DFT results

Crystal  Space group  Case  Method  Remark  Volume [Å³/atom]  measured
tetragonal Li2MnCoAs2  P-4m2, #115  -  MACE-MPA-0 (machine-learned potential)  -  15.0  -
trigonal GeBi2Sb2S7  P3m1, #156  -  LDA  -  22.7  -
tetragonal Ba3TaHf2O9  P4/mmm, #123  -  r²SCAN  -  14.3  -
monoclinic ZrGe2SiO8  C2/m, #12  -  MACE-MPA-0 (machine-learned potential)  -  10.0  -
GeS2  Ibam  -1.2% biaxial strain in the (001) plane  PET-OMat-S+D3(BJ) (machine-learned potential)  doubtful: it relaxed to a cell whose proportions differ from the given one's by over 8%  25.1  unstrained GeS2 (I-42d): volume = 22.88 Å³/atom (diffraction)
TaC  P-62m  -  vdW-DF-cx  -  12.0  TaC (Fm-3m): volume = 11.04 Å³/atom (diffraction)
monoclinic HfMoO5  Pm, #6  -  PBEsol  -  13.4  -
Ba2SbNbO6  P4/mmm  -  PBEsol  -  14.9  -
ZrNb3N4  R-3m  at 2 GPa  PBE  -  11.0  -
cubic CsCuCl3  Pm-3m, #221  -  PBE  -  24.7  CsCuCl3 (P6122): volume = 26.94 Å³/atom (diffraction)
Al2S3  R-3  -  r²SCAN  -  17.7  -
tetragonal SrPbTi2O6  P4/mmm, #123  +0.75% biaxial strain in the (001) plane  PBE  -  12.5  -
AsAl3B2N6  P3m1  -  rev-vdW-DF2  -  9.5  -
monoclinic HfNbTi2O8  Cm, #8  +1.5% biaxial strain in the (001) plane  r²SCAN  -  13.3  -
orthorhombic Y2PF3  Cmmm, #65  at 2 GPa  r²SCAN  -  23.2  -
2H-ScCuO2  -  -  PET-OMat-S+D3(BJ) (machine-learned potential)  -  12.7  volume = 12.74 Å³/atom (290 K, diffraction)
SnSeTe  P63mc  at 1 GPa  PBE+D3(BJ)  -  26.7  -
rhombohedral MgGeO3  R32, #155  +2.4% biaxial strain in the (0001) plane  PBEsol  -  10.0  unstrained MgGeO3 (C2/c): volume = 10.88 Å³/atom (293 K, diffraction)
trigonal Ta3Mo3C4  P3m1, #156  -  MACE-MPA-0 (machine-learned potential)  -  12.3  -
orthorhombic In3AsSb2  Imm2, #44  -  MACE-MPA-0 (machine-learned potential)  -  33.9  -
monoclinic YInGa2Al2N6  Cm, #8  -  PBEsol  -  12.7  -
orthorhombic ordered CdS0.75Se0.25  Pmm2, #25  +1.6% biaxial strain in the (001) plane  PBE  -  27.1  -
rhombohedral InScO3  R-3, #148  -  MACE-MPA-0 (machine-learned potential)  -  12.6  -
tetragonal ordered Hf0.25Ti0.25Zr0.5O2  I-42m, #121  -  PET-OMat-S (machine-learned potential)  -  11.2  -